Calculated properties

crystal & symmetry & system & method & remark & V/N [Å³/atom] & experimental value \\
\hline
CH₄P₂Se & P2₁2₁2 & external pressure of 0.5 GPa & r2SCAN+D3(BJ) & - & 15.0 & - \\
manganese(II) oxide & R3m & - & SevenNet-l3i5 (machine-learned potential) & not the ground state & 14.1 & MnO (Fm-3m): volume 10.97 Å³/atom (diffraction) \\
CS₁₄ & R3̄m & external pressure of 3 GPa & r2SCAN+D3(BJ)-ATM & - & 21.9 & CS14 (R-3m) at ambient pressure: volume 25.30 Å³/atom (diffraction) \\
MnHf₂Se₃S₃ & Cm & - & rVV10 & - & 23.0 & - \\
VNb₃As₄Te₄ & C2 & external pressure of 8 GPa & r²SCAN & - & 19.6 & - \\
AlCr & Fd3̄m & -1.5% (110) biaxial strain & r²SCAN & - & 13.4 & - \\
vanadium triiodide & C2/m & - & LDA & - & 32.2 & - \\
NiCaCl₆ & R3̄ & - & r²SCAN & - & 23.0 & - \\
Sc₃Sb₂Bi & P6₃/mmc & - & MACE-MPA-0 (machine-learned potential) & - & 26.2 & - \\
Zn₂Mg₂SiGeO₈ & Cm & - & rigid-ion Morse (force field) & - & 11.7 & - \\
ordered GaSb₀.₂₅As₀.₇₅ & Cm & +3% axial strain in the [001] direction & GFN1-xTB (tight binding) & - & 25.6 & - \\
Hf₂CS MAX phase & - & -3% (0001) biaxial strain & BEEF-vdW & - & 14.4 & - \\
Ni₁₂PdFe₃ & P4/mmm & - & r2SCAN+rVV10 & - & 10.9 & - \\
titanium nitride bromide & R3̄m & +1.5% (0001) biaxial strain & rev-vdW-DF2 & - & 16.5 & unstrained TiNBr (Pmmn): volume 18.26 Å³/atom (diffraction) \\
CuAgPb₂S₂F₂ & P4̄m2 & - & AM05 & - & 17.6 & - \\
C₃₀H₁₈ & C2/c & external pressure of 4 GPa & r2SCAN+D3(BJ) & - & 8.5 & C30H18 (C2/c) at ambient pressure: volume 10.65 Å³/atom (296 K, diffraction) \\
Ag₂SbF₈ & C2/m & - & rev-vdW-DF2 & - & 14.9 & - \\
SnCdTlKS₄ & I222 & - & GGA-PBEsol & - & 24.7 & - \\
Ti₂WO₆ & P3̄1m & - & r²SCAN & - & 10.5 & - \\
mu-Nb6Co7 & R-3m & at 20 GPa & GGA-PBEsol & - & 12.3 & - \\
BiCdRbBr₆ & P312 & - & WC & doubtful: it relaxed to a cell whose proportions differ from the given one's by over 8% & 35.6 & - \\
Pt₂Si₃ & P6₃/mmc & - & SevenNet-l3i5 (machine-learned potential) & - & 16.3 & - \\
PbGe3 & P-4m2 & -1% biaxial strain in the (110) plane & BLYP & - & 30.8 & - \\
VCr7 & I4/mmm & at 6 GPa & r²SCAN & - & 11.3 & - \\